Simulation summary

| formula | space group | system | method | result | measured |
|---|---|---|---|---|---|
| SiPN₃ | Cc | - | r²SCAN | calculated density 2.99 g cm⁻³; energy relative to the most stable decomposition products 8 meV atom⁻¹; cohesive energy Ec 5.30 eV/atom | - |
| half-Heusler LiMgSb | - | - | r²SCAN+rVV10 | magnetic moment 0.00 Bohr magnetons per atom | - |
| WMnFeB₂ | Cmmm | - | r²SCAN | calculated band gap 0.00 eV | - |
| BaCuScSe₃ | C2/m | - | HSEsol | volume 24.0 A^3/atom | - |
| SrCa2(O2)3 | P63/mmc | - | r²SCAN | magnetic moment 0.00 Bohr magnetons per atom | - |
| SiH2F2·H2O | Cc | - | r²SCAN+D4 | ΔEf -1.44 eV/atom | - |
| Li₄VO₂F₃ | P6₃/mmc | - | HSE | calculated band gap 1.55 eV | - |
| NaAuTe | P6₃/mmc | - | GGA-PBE | volume 27.8 A^3/atom | volume = 25.54 Å³/atom (diffraction) |
| Na₂CoS₂ | Ibam | - | GGA-PBE | volume 20.3 A^3/atom | - |
| Ti2Cu5In | P4/mmm | - | r²SCAN | ΔEf 0.05 eV/atom | - |
| MgMnCrO4 | C2/c | - | r²SCAN+U | magnetic moment 0.00 Bohr magnetons per atom | - |
| Mg₁₃TlPb₅ | P3m1 | - | PBEsol, Reuss's bound at 300 K | Reuss lower bound on the bulk modulus at T = 300 K from GGA-PBEsol 34 GPa | - |
| Na2MnO2 | Immm | - | r²SCAN | maximum local magnetic moment 2.66 μ_B; saturation magnetisation μ_0M_s 0.00 T; energy gain of the FM state over the most stable alternative spin configuration -68.6 meV per magnetic atom | - |
| TlTiF₄ | P4/mmm | - | r²SCAN | calculated smallest valence-to-conduction band separation at the same k-point 0.20 eV | - |
| AgBiTe₂ | P3m1 | no spin | r²SCAN+rVV10 | ΔEf -0.17 eV/atom | - |
| TaBN | Cmcm | - | r²SCAN | calculated density 12.44 g cm⁻³; energy relative to the most stable decomposition products 614 meV atom⁻¹; cohesive energy Ec 6.91 eV/atom; total DOS at the Fermi energy 0.22 per eV per atom | - |
| NaCu₃S₂ | Cmme | - | HSE | calculated band gap 1.39 eV | - |
| BaAl₄ | I4/mmm | - | the RPA on formation and cohesion (on PBEsol's orbitals) | energy of formation from the elements within the RPA -0.32 eV/atom; cohesive energy in the random-phase approximation 3.23 eV/atom | formation enthalpy = -28 kcal/mol (298 K) |
| Ba₄PtN₂ | P2/m | - | r²SCAN+rVV10 | magnetic moment 0.00 Bohr magnetons per atom | - |
| Co₃Fe₈O₁₆ | P2 | - | r²SCAN+U | calculated density 5.01 g cm⁻³; energy relative to the most stable decomposition products 68 meV atom⁻¹ | - |
| ScNiBeAl | F-43m | - | GGA-PBE | volume 13.6 A^3/atom | - |
| AgFeO₂ | Pna2₁ | transition: Néel | r²SCAN+U fit to orders, Monte Carlo | Néel temperature TN from a fit to the energies of magnetic orderings 671 K | AgFeO2 (delafossite, R-3m): Néel temperature = 16 K |
| CsYbBr₃ | Pm-3m | - | HSE | calculated band gap 2.99 eV | - |
| CrO₂Cl₂ | Fdd2 | - | GGA-PBE | volume 31.2 A^3/atom | - |
| FeAl(BO₃)₂ | R-3 | - | r²SCAN+U | maximum local magnetic moment 4.09 μ_B; saturation magnetisation μ_0M_s 0.00 T; energy gain of the FM state over the most stable alternative spin configuration -2 meV per magnetic atom | - |
| KTaS₃ | P6₃mc | - | HSEsol | calculated band gap 0.66 eV | - |
| NaNi₃AlO₅ | P2₁/m | - | r²SCAN | ΔEf -1.78 eV/atom | - |
| Sr₂PCl | R-3m | - | derived from G0W0 with the Bethe-Salpeter equation (from r²SCAN) | calculated absolute difference between the optical band gap and 3.1 eV 0.55 eV | - |
| Cs₇Co₃O₁₀ | P1 | - | r²SCAN+U | calculated density 4.38 g cm⁻³ | - |
| Ta₉Os₅Rh₂ | I4/mmm | - | GGA-PBE | calculated band gap 0.00 eV | - |
| Mn₂MoCl₇ | C2 | - | r²SCAN+rVV10 | maximum local magnetic moment 4.41 μ_B; saturation magnetisation μ_0M_s 0.36 T; energy gain of the FM state over the most stable alternative spin configuration -41 meV per magnetic atom | - |
| Co2P | P4/nmm | - | r²SCAN+rVV10 | calculated density 7.67 g cm⁻³; energy relative to the most stable decomposition products 92 meV atom⁻¹; cohesive energy Ec 4.88 eV/atom; total DOS at the Fermi energy 0.36 per eV per atom | Co2P (C23, Pnma): density = 7.5 g/cm³ |